{"formula": "Na2NbO6Ta", "sg": "#123", "xc": "DFT-r2SCAN", "remark": "doubtful: it includes the strain energy of another functional's geometry", "formation energy per atom [eV atom⁻¹]": -2.80}
{"formula": "Ga3N2As", "sg": "Imm2", "xc": "DFT-PBE", "density [g/cm^3]": 5.743, "mean nearest-neighbor separation [Å]": 2.061, "length of lattice vector a [Å]": 3.482, "b lattice parameter [Å]": 10.51, "cell length c [Å]": 4.930, "average N-site bond length (4 nearest neighbors) [Å]": 2.029}
{"formula": "L12 AgCu3", "case": "-2% (001) biaxial strain", "xc": "DFT-r2SCAN", "density [g/cm^3]": 9.693, "mean nearest-neighbor separation [Å]": 2.585, "smallest first-neighbour distance of copper [Å]": 2.585, "longest Cu–neighbour distance in the first coordination sphere [Å]": 2.646, "out-of-plane strain ε_⊥ for the (001) orientation [%]": 2.619}
{"formula": "Hg6Se5Te", "sg": "#156", "xc": "SevenNet-0 (machine-learned potential)", "formation energy per atom [eV atom⁻¹]": -0.20}
{"formula": "BaO7Pb2Zr", "sg": "#74", "xc": "DFT-PBE", "calculated band-gap energy [eV]": 0.65}
{"formula": "CCu3Se", "sg": "#47", "xc": "DFT-PBE", "volume per atom [Å³/atom]": 14.0}
{"formula": "CaAg2GeO4", "sg": "I-42m", "case": "+0.8% uniaxial strain along [100]", "xc": "DFT-PBEsol", "remark": "doubtful", "hole effective mass (harmonic mean over directions) [m_e]": 2.566}
{"formula": "In3AlN4", "sg": "Pc", "xc": "DFT-r2SCAN", "electron band mass [m_e]": 0.11}
{"formula": "As5Ga6P", "sg": "#156", "case": "+1.2% (10-10) biaxial strain", "xc": "DFT-r2SCAN", "cell length c [Å]": 19.87, "density [g/cm^3]": 5.019, "mean nearest-neighbor separation [Å]": 2.434, "smallest first-neighbour distance of arsenic [Å]": 2.445, "longest As–neighbour distance in the first coordination sphere [Å]": 2.486, "out-of-plane strain ε_⊥ for the (10-10) orientation [%]": -0.602}
{"formula": "Co6NiPd", "sg": "#6", "case": "-4.5% (001) biaxial strain", "xc": "EAM (force field)", "energy relative to the unstrained structure [meV atom⁻¹]": 59.36, "avg. in-plane stress (+ = tension) [GPa]": -20.33}
{"formula": "C15 Fe2Sc", "xc": "DFT-PBEsol", "volume per atom [Å³/atom]": 13.5, "measured": "volume 14.53 Å³/atom (diffraction)"}
{"formula": "Mg3Cd2O5", "sg": "R-3m", "xc": "DFT-PBEsol", "formation energy per atom [eV atom⁻¹]": -2.08}
{"formula": "Sn3Si5", "sg": "P-43m", "xc": "GFN1-xTB (tight binding)", "incompressibility [GPa]": 73}
{"formula": "BiCs3", "sg": "#194", "xc": "DFT-r2SCAN", "length of lattice vector a [Å]": 8.840, "cell length c [Å]": 6.497, "density [g/cm^3]": 4.590, "mean nearest-neighbor separation [Å]": 3.960, "measured": "BiCs3 (cubic, Fd-3m): density 5.01 g/cm³ (calculated (X-ray) density)"}
{"formula": "CNNbTi", "sg": "#123", "xc": "MACE-MPA-0 (machine-learned potential)", "elastic stiffness coefficient c44 [GPa]": 138.4, "Voigt-Reuss-Hill Poisson ratio ν_VRH": 0.268, "aggregate compressional wave velocity V_P [km s⁻¹]": 8.906, "v_t (polycrystal) [km s⁻¹]": 5.017, "Θ_D (elastic) [K]": 760.1, "measured": "CNNbTi (alloy, Fm-3m): Poisson's ratio 0.22 (sound velocity)"}
{"formula": "SrGa2", "sg": "P6/mmm", "xc": "DFT-PBEsol", "remark": "without LO-TO splitting", "top zone-centre optical mode [cm⁻¹]": 226}
{"formula": "LiMg2", "sg": "#164", "case": "under uniaxial strain of +1.5% in the [11-20] direction", "xc": "DFT-PBEsol", "volume per atom [Å³/atom]": 21.7}
{"formula": "NW", "sg": "#194", "case": "at p = 8 GPa", "xc": "DFT-PBE", "density [g/cm^3]": 16.46, "mean nearest-neighbor separation [Å]": 2.177, "closest interatomic contact involving tungsten [Å]": 2.177, "measured": "NW (hexagonal, P-6m2) at ambient pressure: density 15940 kg/m³, or 15.94 g/cm³"}
{"formula": "AlGaIn2Sb4", "sg": "#25", "case": "+2% (001) biaxial strain", "xc": "DFT-PBEsol", "energy relative to the unstrained structure [meV atom⁻¹]": 4.884, "avg. in-plane stress (+ = tension) [GPa]": 1.190}
{"formula": "InN6Sc5", "sg": "#123", "xc": "DFT-PBEsol", "length of lattice vector a [Å]": 3.181, "cell length c [Å]": 13.57, "density [g/cm^3]": 5.124, "mean nearest-neighbor separation [Å]": 2.224}
{"formula": "GeIn2Li", "sg": "#216", "xc": "DFT-PBE", "lowest zone-center optical phonon frequency (negative if imaginary) [cm⁻¹]": 69.46}
{"formula": "GaIn3N4", "sg": "#6", "case": "-1% (001) biaxial strain", "xc": "PET-OMAD-S (machine-learned potential)", "volume per atom [Å³/atom]": 14.3}
{"formula": "CaCdZn10", "sg": "#191", "case": "under uniaxial strain of +1.2% in the [11-20] direction", "xc": "DFT (LDA)", "density of states N(E) averaged over approximately E_F ± 0.4 eV [states/eV per atom]": 0.336}
{"formula": "wurtzite BP", "sg": "#186", "case": "-0.5% (0001) biaxial strain", "xc": "GFN1-xTB (tight binding)", "remark": "without LO-TO splitting", "top zone-centre optical mode [cm⁻¹]": 798, "measured": "unstrained BP (zinc blende, F-43m): highest zone-centre phonon 794 cm⁻¹ (300 K, Raman scattering)"}